Computed values

PBE+SOC gives CuSn4 (Ccce, #68) (-3% strain along the [010] axis, no transverse cell relaxation) a computed band gap of 0.00 eV.
When unstrained Ba2YNbO6 (Fm-3m) is measured, the band gap is 3.8 eV (powder, diffuse reflectance). GW (G0W0 from PBE) predicts that cubic double perovskite BYNO ((111) in-plane biaxial strain of +2%) has a computed band gap of 4.25 eV.
Experimentally, WSSe (P3m1) has an optical gap of 1.84 eV (film, 1 layer, photoluminescence band centre). r2SCAN gives 2H-WSSe (P63mc) a computed band gap of 0.92 eV.
Experimentally, PbBr2 (Pnma) has an optical gap of 3.97 eV (8 K, polarized reflectance). GW (G0W0 from PBE) gives PbBr2 (P-3m1) a computed band gap of 3.50 eV.
rev-vdW-DF2 predicts that WTiMo2Te8 (Pmm2) (+1.5% uniaxial strain along [100]) has a computed band gap of 0.00 eV.
PBE predicts that Sc2GaN3 (Immm, #71) has a computed band gap of 0.87 eV.
Measurements on YTaO4 (phase not stated) find an optical gap of 5.2 eV (luminescence excitation spectrum). HSEsol predicts that yttrium tantalate (YTaO4) (P-4m2, #115) has a computed band gap of 3.84 eV.
rSCAN gives Cs2TaNbO6 (Pmm2, #25) ((001) in-plane biaxial strain of -3.6%) a computed band gap of 2.25 eV.